DFT results

Task: estimate the MS-B86bl result for SrPAs (Cmcm) (remark: doubtful: it includes the strain energy of another functional's geometry).
Answer: ΔEf -0.5 eV atom⁻¹

Q: What does DFT (PBEsol) give for Al6PSb5 (Pmm2) (remark: doubtful)?
A: The ⟨ε∞⟩ is 11.55, the isotropic average of the lattice thermal conductivity tensor at room temperature is 20.06 W/(m K), the orientation-averaged phonon thermal conductivity at room temperature for isotopically pure material is 20.32 W/(m K) and the n_avg (long-wavelength limit, mean over directions) is 3.398.

Q: What does HSE06 hybrid DFT give for SrCa₂F₆ (P3̄1m) (+1.6% biaxial strain in the (0001) plane)?
A: The lowest zone-centre optic mode frequency (negative when imaginary) is 79.74 1/cm.

Q: What does MS-PBEl give for VMoIrRh (Pmmm)?
A: The V/N is 14 A^3/atom.

Task: estimate the DFT (PBEsol) result for ilmenite-type LN (-0.5% biaxial strain in the (0001) plane).
Answer: lowest zone-centre optic mode frequency (negative when imaginary) 168.8 1/cm, ⟨ε∞⟩ 4.494, n_avg (long-wavelength limit, mean over directions) 2.120 and double refraction (ne − no) -0.417
In the lab, unstrained LiNbO3 (R3c) shows an electronic permittivity of 4.5 (single crystal, at 1060 nm, square of refractive index at 1.06 um), a refractive index of 2.29 (single crystal, at 633 nm, listed as n0) and a size of the birefringence of 0.09 (single crystal, at 589 nm).

Task: estimate the HSE06 hybrid DFT result for AuSbAs (P3m1).
Answer: theoretical VBM–CBM gap 0.0 eV

Task: estimate the OFR2 result for SrCu₂Si (P6₃/mmc) (on the lattice of CaCu2Si).
Answer: theoretical VBM–CBM gap 0.0 eV

Q: What does DFT (PBEsol) give for RbHgP (P4/nmm) (remark: without LO-TO splitting)?
A: The highest-frequency Γ mode without LO–TO splitting is 229 1/cm.

Task: estimate the rMS-RPBEl result for RuCoNiAl₃ (P4mm) (-2% biaxial strain in the (110) plane).
Answer: V/N 12 A^3/atom

Task: estimate the DFT (PBEsol) result for Ca₂CdS₃ (Immm).
Answer: Debye characteristic temperature from elastic data 251.9 K

Task: estimate the PET-OMAD-S (machine-learned potential) result for VGeP (I4mm) (remark: without LO-TO splitting).
Answer: highest-frequency Γ mode without LO–TO splitting 322 1/cm

Task: estimate the DFT-LDA result for germanium(IV) chloride (I4̄2m).
Answer: V/N 25 A^3/atom
As measured, GeCl4 (P21/c) has a volume of 29.76 Å³/atom (193 K, diffraction).

Q: What does MS-B86bl give for Ta2Cu (P21/m)?
A: The density of states within about 0.2 eV of the Fermi energy is 0.928 states/eV per atom.

Task: estimate the DFT (PBEsol) result for Zn3STe2 (Imm2).
Answer: conduction-band effective mass 0.11 m_0

Task: estimate the DFT-LDA result for HfVS₄ (P2/m).
Answer: theoretical VBM–CBM gap 0.0 eV

Task: estimate the HISS+SOC result for Ge₇Si (Cm).
Answer: theoretical min. direct gap 1.177 eV

Task: estimate the MACE-MPA-0 (machine-learned potential) result for Cd5S2Te3 (I-4m2).
Answer: second-order elastic constant C44 19.33 GPa, νH 0.351, vL (polycrystal) 3.335 km/s, transverse wave speed cT in a polycrystalline solid 1.597 km/s and Debye characteristic temperature from elastic data 168.1 K

Q: What does PET-OMAD-S (machine-learned potential) give for NaCu₂VSe₄ (P4̄2m)?
A: The V/N is 27 A^3/atom.

Task: estimate the PET-OMat-S (machine-learned potential) result for Ru₂O₅ (C2/m).
Answer: lowest zone-centre optic mode frequency (negative when imaginary) 159.1 1/cm

Task: estimate the DFT-LDA result for Ga₃AlN₂Sb₂ (P3m1).
Answer: density of states within about 0.2 eV of the Fermi energy 0.350 states/eV per atom

Q: What does DFT (PBEsol) give for CaZrN₂ (R3̄m) (at 8 GPa) (remark: without LO-TO splitting)?
A: The highest-frequency Γ mode without LO–TO splitting is 631 1/cm.

Q: What does r2SCAN meta-GGA give for Sn₂Sb₂Se₅ (Cm)?
A: The V/N is 29 A^3/atom.

Q: What does r2SCAN meta-GGA give for LaYSc2Sb2 (Imma)?
A: The ΔEf is -1.0 eV atom⁻¹.

Q: What does r2SCAN meta-GGA give for Nb₃Ag₂ (I4/mmm)?
A: The V/N is 18 A^3/atom.